Calculations on Ti4Al3 in P6/mmm with MACE-MPA-0 (machine-learned potential) (remark: without LO-TO splitting) yield a maximum zone-center phonon frequency (no LO-TO splitting) of 414 cm⁻¹.

With SOGGA, we obtain for Zr2AgZn in P4/mmm a lowest ω_opt(Γ) (< 0 if imaginary) of 108.1 cm⁻¹.

Calculations on YNiBi in P63/mmc with DFT-HSE06 (remark: doubtful: the k-mesh, or the interpolation on it, may be too coarse) yield an electronic density of states near the Fermi level (within about 0.2 eV) of 0.350 states/eV per atom.

With HISS, we obtain for CaAgMgSi2 in I-4m2 an incompressibility of 68 GPa.

With B3PW91, we obtain for chalcopyrite MgSiAs2 in I-42d (+3% biaxial strain in the (001) plane) a computed minimum direct band gap of 2.037 eV, an E(ε) − E(0) of 9.459 meV atom⁻¹ and an average of the two in-plane principal stresses (tension taken as positive) of 2.111 GPa. Measurements on unstrained MgSiAs2 (I-42d) find a band gap of 1.83 eV.

With SOGGA11, we obtain for Pd6In3Hf2Ga in Cmmm an electronic density of states near the Fermi level (within about 0.4 eV) of 0.365 states/eV per atom.

With DFT-r2SCAN, we obtain for Sr3Ca3PbS8 in R-3m (remark: doubtful) a static εr of 11.5.

Calculations on Sr3CaSO3 in Amm2 with DFT-PBEsol yield an atomic volume of 18.3 Å^3/atom.

Calculations on Pd3Au in I4/mmm (-0.75% biaxial strain in the (100) plane) with DFT-r2SCAN yield a lattice parameter c of 7.861 Å, a calculated density of 13.82 g/cc, an average nearest-neighbor distance of 2.779 Å, a minimum first-shell coordination distance d_min of Au of 2.784 Å, a maximum first-shell Au–neighbour separation r_max of 2.810 Å and a strain perpendicular to the (100) plane of 1.256 %.

Calculations on LiThNS in R-3m with optPBE-vdW yield a formation energy from the elements of -1.94 eV per atom.

Calculations on HfTaV4 in F-43m with DFT-r2SCAN yield a calculated density of 10.07 g/cc, an average nearest-neighbor distance of 2.685 Å, a cell parameter a of 7.189 Å and a mean bond length between the Ta site and its 16 nearest neighbours of 3.014 Å.

Calculations on NbWGe2Si2 in C2/m with r²SCAN+D3(BJ)+SOC yield a computed electronic band gap of 0.00 eV.

Calculations on Ca2Pb3O8 in C2/m (at 15 GPa) with DFT-PBEsol (remark: without LO-TO splitting) yield a maximum zone-center phonon frequency (no LO-TO splitting) of 613 cm⁻¹.

With DFT-r2SCAN, we obtain for magnesium selenate in I-4 (+1.5% biaxial strain in the (001) plane) an E(ε) − E(0) of 0.403 meV atom⁻¹ and an average of the two in-plane principal stresses (tension taken as positive) of 0.233 GPa.

With DFT-r2SCAN, we obtain for CaGaN in P4/nmm a (ρλ)_c of 101.6 10⁻¹⁶ Ω m².

Calculations on CaLaPd2As2 in P-3m1 (+3.6% uniaxial strain along [11-20]) with DFT-HSE06 yield an electronic density of states near the Fermi level (within about 0.2 eV) of 0.223 states/eV per atom and a stress along the uniaxial loading direction (positive for tension) of 3.994 GPa.